Simulation summary

When MnS (F-43m) at ambient pressure is measured, the volume is 21.95 Å³/atom (diffraction).
Task: estimate the DFT-PBEsol result for MnS [No. 194] (external pressure of 2.5 GPa).
Answer: volume 13.0 Å³ per atom